Formula, Space group, Case, experimental value, Method, V/N [Å3/atom]
Ca3Zr2O7, "Cmc2_1, #36", -, -, r²SCAN+rVV10, 13.4
rock-salt HoP, -, -, volume 22.19 Å³/atom (diffraction), r²SCAN+rVV10, 22.1
KNa2CuO2, "I4mm, #107", -, -, DFT-r2SCAN, 16.8
Sr12Si12CO36, P1, no spin, -, DFT-r2SCAN, 14.9
akimotoite (MgSiO3), -, -, volume 8.75 Å³/atom (diffraction), DFT-HSE06, 8.7
MoSiO5, "C2/c, #15", -, -, DFT-HSE06, 12.6
Mg2Mn3O8, "P6_3mc, #186", -, -, r²SCAN+U, 10.2
Zn7BeTe8O32, C2, -, -, r²SCANh, 11.0
SrMo(PO4)2, "C2/m, #12", -, -, r²SCAN+U, 13.3
K2ZnSnTe4, "I-42m, #121", -, -, r²SCAN+rVV10, 32.6
PdSnS, P213, -, -, r²SCAN+rVV10, 19.3
pseudowollastonite-type SrSiO3, -, -, "volume 14.92 Å³/atom (293 K, diffraction)", r²SCAN0, 14.7
Zr3N4, "C2/m, #12", -, Zr3N4 (I-43d): volume 10.94 Å³/atom (diffraction), DFT-r2SCAN, 12.3
Mn31WN32, I4/mmm, -, -, DFT-r2SCAN, 9.3
Mg4In5Ga, P-1, -, -, r²SCAN+rVV10, 22.2
In2Te3, "Imm2, #44", -, In2Te3 (F-43m): volume 35.18 Å³/atom (diffraction), r²SCAN+rVV10, 36.0